Compound & Symmetry & Theory & Volume [Å³ per atom] & lab value \\
\hline
Sn3As4 (tin arsenide) & P-43m & r²SCAN+rVV10 & 27.6 & - \\
PdCdAs (palladium cadmium arsenide) & I4/mmm & r2SCAN & 18.9 & - \\
HgAl2Sb2Te & Imm2 & r2SCAN & 31.1 & - \\
Al2WCN2 & P3m1 & PBEsol & 10.5 & - \\
ordered Zr0.5Ti0.5O2 & P2/c & HSE06 & 10.5 & - \\
Zr3O (zirconium oxide) & P6322 & r2SCAN & 17.9 & Zr3O (R-3c): volume 17.83 Å³/atom (diffraction) \\
PtBe4Zn intermetallic & F-43m & r2SCAN & 9.7 & - \\
Sr2LaO3 & R-3m & r²SCAN+rVV10 & 19.4 & - \\
Rb2SnTe4 (rubidium tin telluride) & Pnma & r2SCAN & 40.8 & - \\
CuBe3AlO5 & R3m & r2SCAN & 8.0 & - \\
CoAl(BO3)2 & R-3 & HSEsol & 7.7 & - \\
Be2GeO4 & Pnma & r2SCAN & 9.3 & - \\